{"formula": "Al2 Co1 Ru1", "sg": "Fm-3m", "case": "ε_[111] = -1.6%, uniaxial", "xc": "DFT (PBEsol)", "volume [Å³/atom]": 12}
{"formula": "ordered Hf0.5Zr0.5N", "sg": "P-6m2", "xc": "DFT-LDA", "volume [Å³/atom]": 11}
{"formula": "A15 Ta3Au", "sg": "Pm-3n", "case": "under biaxial strain of +1.5% in the (001) plane", "xc": "EAM (force field)", "volume [Å³/atom]": 19, "experiment": "unstrained Ta3Au (Pm-3n): volume 17.78 Å³/atom (diffraction)"}
{"formula": "Nb1 O6 Pb2 Zr1", "sg": "P4/mmm", "case": "at 10 GPa", "xc": "PET-MAD-S 1.6 (machine-learned potential)", "volume [Å³/atom]": 13}
{"formula": "Co1 Ni1 Ru1 Si6", "sg": "Imm2", "case": "at 8 GPa", "xc": "DFT (PBEsol)", "volume [Å³/atom]": 13}
{"formula": "cubic CaTiO3", "xc": "DFT (PBE)", "volume [Å³/atom]": 12, "experiment": "CaTiO3 (Pnma): volume 11.18 Å³/atom (diffraction)"}
{"formula": "TiNi austenite", "xc": "TPSS", "volume [Å³/atom]": 13, "experiment": "TiNi (P21/m): volume 13.70 Å³/atom (diffraction)"}
{"formula": "2H-SnS2", "xc": "PET-OMat-S+D3(BJ) (machine-learned potential)", "volume [Å³/atom]": 23}
{"formula": "A15 Mo3Al", "sg": "Pm-3n", "case": "+2.4% biaxial strain in the (001) plane", "xc": "EAM (force field)", "volume [Å³/atom]": 17}
{"formula": "Al1 As1 In1 P1", "sg": "Pmm2", "xc": "WC", "volume [Å³/atom]": 24}
{"formula": "RuFeS4", "sg": "P2/m", "xc": "MACE-MPA-0 (machine-learned potential)", "volume [Å³/atom]": 15}
{"formula": "Co1 Pt2 Rh1", "sg": "C2/m", "case": "ε_[001] = +2%, uniaxial", "xc": "DFT (PBEsol)", "volume [Å³/atom]": 14}
{"formula": "beta′-MgAg", "xc": "r2SCAN meta-GGA", "volume [Å³/atom]": 18, "experiment": "volume 16.85 Å³/atom (diffraction)"}
{"formula": "As2 B4 P1 Sb1", "sg": "P-42m", "xc": "DFT (PBEsol)", "volume [Å³/atom]": 14}
{"formula": "ordered CdS0.5Se0.5", "sg": "P3m1", "case": "at 2 GPa", "xc": "DFT (PBEsol)", "volume [Å³/atom]": 26}
{"formula": "Sn2HfSiO8", "sg": "P2", "xc": "DFT (PBEsol)", "volume [Å³/atom]": 11}